Simulation summary

r2SCAN meta-GGA gives the silver chromium oxide Ag$_2$CrO$_4$ (Fd$\bar{3}$m) a band gap E$_g$ neglecting spin-orbit coupling (r2SCAN) of 1.49 eV. When Ag2CrO4 (Pnma) is measured, the band gap is 1.75 eV (powder).

r2SCAN meta-GGA predicts that Cs$_2$GeSe$_4$ (C2/m) has a band gap E$_g$ neglecting spin-orbit coupling (r2SCAN) of 2.04 eV.

r2SCAN meta-GGA predicts that CsRb3Mg2Pb2 (Pm) has a band gap E$_g$ neglecting spin-orbit coupling (r2SCAN) of 0.17 eV.

r2SCAN meta-GGA gives CaMgBe2H8 (P-3) a band gap E$_g$ neglecting spin-orbit coupling (r2SCAN) of 4.51 eV.

r2SCAN meta-GGA gives CeZnAsN (R-3m) a band gap E$_g$ neglecting spin-orbit coupling (r2SCAN) of 0.39 eV.

r2SCAN meta-GGA gives the barium platinum sulfide BaPt$_2$S$_3$ (P4$_1$2$_1$2) a band gap E$_g$ neglecting spin-orbit coupling (r2SCAN) of 1.57 eV.

r2SCAN meta-GGA gives H$_3$NaO$_3$Zn (P4$_2$bc) a band gap E$_g$ neglecting spin-orbit coupling (r2SCAN) of 3.88 eV.

r2SCAN meta-GGA predicts that LiCa2TcN4 (Pmn21) has a band gap E$_g$ neglecting spin-orbit coupling (r2SCAN) of 2.51 eV.

r2SCAN meta-GGA predicts that the potassium sodium gallium bromide KNaGa$_2$Br$_8$ (R$\bar{3}$) has a band gap E$_g$ neglecting spin-orbit coupling (r2SCAN) of 4.09 eV.

r2SCAN meta-GGA predicts that B1 ClRb has a band gap E$_g$ neglecting spin-orbit coupling (r2SCAN) of 5.65 eV. In the lab, ClRb (Fm-3m) shows a band gap of 8.2 eV (NaCl type).

r2SCAN meta-GGA gives the lead bismuth sulfide PbBi$_4$S$_7$ (Cm) a band gap E$_g$ neglecting spin-orbit coupling (r2SCAN) of 1.21 eV.

r2SCAN meta-GGA gives the sodium mercury fluoride NaHg$_2$F$_5$ (Cmcm) a band gap E$_g$ neglecting spin-orbit coupling (r2SCAN) of 1.92 eV.

r2SCAN meta-GGA predicts that GeInNaS$_4$ (Cmcm) has a band gap E$_g$ neglecting spin-orbit coupling (r2SCAN) of 1.85 eV.

r2SCAN meta-GGA gives the magnesium tantalum rhodium antimonide MgTa$_2$Rh$_3$Sb$_3$ (Cc) a band gap E$_g$ neglecting spin-orbit coupling (r2SCAN) of 1.13 eV.

r2SCAN meta-GGA predicts that the magnesium gallium telluride MgGa$_2$Te$_4$ (I$\bar{4}$) has a band gap E$_g$ neglecting spin-orbit coupling (r2SCAN) of 1.78 eV.

r2SCAN meta-GGA predicts that C$_6$H$_2$O$_2$Cl$_4$·3H$_2$O (P$\bar{1}$) has a band gap E$_g$ neglecting spin-orbit coupling (r2SCAN) of 3.19 eV.

r2SCAN meta-GGA gives the Ca-Ag-Bi compound CaAgBi (P6$_3$mc) a band gap E$_g$ neglecting spin-orbit coupling (r2SCAN) of 0.10 eV.

r2SCAN meta-GGA predicts that MgInGaS4 (I-4) has a band gap E$_g$ neglecting spin-orbit coupling (r2SCAN) of 2.79 eV.

r2SCAN meta-GGA predicts that CdCe$_2$N$_2$Te$_2$ (P4$_2$/nmc) has a band gap E$_g$ neglecting spin-orbit coupling (r2SCAN) of 0.67 eV.

r2SCAN meta-GGA predicts that AsK$_2$Te$_2$ (Pnma) has a band gap E$_g$ neglecting spin-orbit coupling (r2SCAN) of 1.26 eV.

r2SCAN meta-GGA predicts that the yttrium aluminum boride YAl$_2$B$_{28}$ (P1) has a band gap E$_g$ neglecting spin-orbit coupling (r2SCAN) of 0.16 eV.

r2SCAN meta-GGA gives Ag5BiTe4 (Pmmn) a band gap E$_g$ neglecting spin-orbit coupling (r2SCAN) of 0.18 eV.

r2SCAN meta-GGA predicts that C14H40N6O16 (P-1) has a band gap E$_g$ neglecting spin-orbit coupling (r2SCAN) of 3.87 eV.

r2SCAN meta-GGA predicts that Sr6PN2F3 (C2/m) has a band gap E$_g$ neglecting spin-orbit coupling (r2SCAN) of 1.45 eV.

r2SCAN meta-GGA gives the barium calcium silver sulfide Ba$_2$CaAg$_2$S$_4$ (C2/m) a band gap E$_g$ neglecting spin-orbit coupling (r2SCAN) of 1.89 eV.

r2SCAN meta-GGA predicts that Fr2InBr5 (I4mm) has a band gap E$_g$ neglecting spin-orbit coupling (r2SCAN) of 3.01 eV.

r2SCAN meta-GGA predicts that Cs4HI2Br (P2/m) has a band gap E$_g$ neglecting spin-orbit coupling (r2SCAN) of 3.55 eV.

r2SCAN meta-GGA predicts that the calcium indium selenide CaIn$_2$Se$_4$ (Cccm) has a band gap E$_g$ neglecting spin-orbit coupling (r2SCAN) of 2.02 eV.

r2SCAN meta-GGA predicts that CsGeKSSe$_2$ (C2/m) has a band gap E$_g$ neglecting spin-orbit coupling (r2SCAN) of 2.18 eV.

r2SCAN meta-GGA gives Br$_6$RhSb (C2) a band gap E$_g$ neglecting spin-orbit coupling (r2SCAN) of 1.04 eV.

r2SCAN meta-GGA gives Mo$_3$Se$_4$Te$_2$ (P$\bar{6}$m2) a band gap E$_g$ neglecting spin-orbit coupling (r2SCAN) of 0.63 eV.

r2SCAN meta-GGA gives GaLiO$_6$Se$_2$ (I$\bar{4}$2d) a band gap E$_g$ neglecting spin-orbit coupling (r2SCAN) of 5.06 eV.